DFT results

With PBEsol, we obtain for TaLaO4 (space group C2/c) a lowest zone-centre optic mode frequency (negative when imaginary) of 101.2 cm^-1, a directionally averaged lattice thermal conductivity κL at 300 K of 4.551 W/(m·K) and a mean κ_lat of the monoisotopic crystal at T = 300 K of 4.553 W/(m·K). Calculations on LaTi2In3 (space group P4/mmm) (on the lattice of LaSc2In3) with rMS-RPBEl yield a theoretical bandgap energy of 0.00 eV. With r2SCAN+rVV10+SOC, we obtain for GeF4 (space group I-43m) (at 2 GPa) a volume per atom of 13.3 Å3/atom. Measurements on GeF4 (I-43m) at ambient pressure find a volume of 16.50 Å³/atom (diffraction). Calculations on 3R-WS2 (space group R3m) with HSE06+D3(BJ) yield a volume per atom of 16.7 Å3/atom. Measurements on it find a volume of 17.74 Å³/atom (diffraction). With PBEsol, we obtain for Pb5SrTe6 (space group C2/m) (at 1.5 GPa) a theoretical min. direct gap of 0.949 eV. With r2SCAN, we obtain for V2TaC2 (space group R-3m) an enthalpy of formation of -0.64 eV/atom. Calculations on La2Y2PSbBi2 (space group P2/m) with PBEsol yield an enthalpy of formation of -1.16 eV/atom. With HSE06, we obtain for Al3AgCu2O6 (space group C2/m) a theoretical bandgap energy of 3.24 eV. With r2SCAN, we obtain for AgSrBaGe (space group R3m) (remark: doubtful) a ρab (phonon-limited, 300 K) of 61.70 micro-ohm cm, a phonon-limited electrical resistivity ρc at 300 K of 482.4 micro-ohm cm, an electron-phonon coupling strength λ of 0.357 and an electron mean free path (EMFP) at 300 K of 4.646 nm. With r2SCANh, we obtain for TiSi4C5 (space group I-4) (+2.4% biaxial strain in the (001) plane) a theoretical bandgap energy of 2.79 eV. Calculations on Cd5MgS4Se2 (space group Cm) with optB88-vdW yield a theoretical bandgap energy of 1.08 eV. With r2SCAN, we obtain for In2Ga3AsBi4 (space group R3m) (on the lattice of In2Ga3AsSb4) a nearest-neighbor distance averaged over all atoms of 2.634 Å and a mean Bi-site bond distance (CN = 4) of 2.721 Å. Calculations on 2H-TaS2 (space group P6_3/mmc) (+3% uniaxial strain along [1-100]) with rev-vdW-DF2 yield a volume per atom of 19.5 Å3/atom. Experiment gives unstrained TaS2 (P63/mmc) a volume of 19.18 Å³/atom (diffraction). Calculations on PtK2Cl4 (space group P4/mmm) with r2SCAN (remark: without LO-TO splitting) yield an ω_max(Γ) of 329 cm^-1. Experiment gives PtK2Cl4 (P4/mmm) a highest zone-centre phonon of 333 cm⁻¹ (vibrational spectroscopy). Calculations on wurtzite GaN (space group P63mc) (+3% biaxial strain in the (10-10) plane) with PBEsol yield an E_strain of 23.58 meV/atom and an average in-plane stress (σxx + σyy)/2 (tensile > 0) of 10.68 GPa. Calculations on ScPdSn (space group F-43m) with PBEsol yield a volume per atom of 21.1 Å3/atom.